Calculated properties

PET-OMAD-S (machine-learned potential) predicts that orthorhombic Al3Ag4 (space group Immm, orthorhombic) has a cell volume per atom of 16 Å3/atom.
GGA-PBEsol gives rhombohedral RhRbTe2 (space group R-3m, rhombohedral) a cell volume per atom of 29 Å3/atom.
SevenNet-l3i5 (machine-learned potential) gives monoclinic Al4Ag3Zn5 (space group Cm, monoclinic) a cell volume per atom of 16 Å3/atom.
N12 gives tetragonal Ga6ZrMg (space group P4/mmm, tetragonal) a cell volume per atom of 17 Å3/atom.
LDA gives trigonal AlGaAsN (space group P3m1, trigonal) a cell volume per atom of 16 Å3/atom.
HSE06 predicts that tetragonal PtBaTe (space group I41md, tetragonal) has a cell volume per atom of 29 Å3/atom.
GFN1-xTB (tight binding) predicts that tetragonal Ga3PAs2 (space group I-4m2, tetragonal) ((001) in-plane biaxial strain of +1.2%) has a cell volume per atom of 24 Å3/atom.
HSE03 predicts that cubic PtGe2 (space group Fm-3m, cubic) has a cell volume per atom of 18 Å3/atom. In experiments on PtGe2 (Pnnm), the volume is 17.39 Å³/atom (diffraction).